Simulation summary

Crystal; Symmetry; Case; Theory; Volume [Å³ per atom]; experimental value
ordered W0.75Mo0.25S0.5Se1.5; #6; -; optB88-vdW; 20.7; -
C2CuFe7; #123; -1% (001) biaxial strain; PET-OMat-S (machine-learned potential); 10.6; -
ordered ZnTe0.5S0.25Se0.25; #1; -; Stillinger-Weber (force field); 24.9; -
A15 V3Si; Pm-3n; +1% biaxial strain in the (001) plane; DFT-r2SCAN; 12.9; unstrained V3Si (Pm-3n): volume 13.03 Å³/atom (diffraction)
AgAuSn3; #5; -; DFT-PBE; 25.3; -
SnGeTe2; R-3m; -; PET-OMAD-S (machine-learned potential); 28.2; -
Ni (nickel); #139; -; MACE-MPA-0 (machine-learned potential); 10.9; Ni (Fm-3m): volume 10.94 Å³/atom (diffraction)
CoVO4; Cmmm; -; DFT-PBEsol; 9.0; -
O4TiV; #31; -; MACE-MPA-0 (machine-learned potential); 10.6; -
B2Nb2O7S; #8; -2% (010) biaxial strain; DFT-PBE; 10.2; -
L12 Cu3Ag; Pm-3m; +2% biaxial strain in the (001) plane; DFT-r2SCAN; 13.1; -
rock-salt HfC; Fm-3m; -; rev-vdW-DF2; 12.4; -
GeSi5; #119; -; WC; 20.4; -
AlMo6Pt; #200; [111] axis strained uniaxially by +2.25%; MACE-MPA-0 (machine-learned potential); 15.8; -
Ca2LaTaO6; Pmm2; at 2 GPa; DFT-r2SCAN; 16.5; -
zinc-blende GaN; F-43m; +0.75% uniaxial strain along [111]; GFN1-xTB (tight binding); 13.0; unstrained GaN (P63mc): volume 11.52 Å³/atom (diffraction)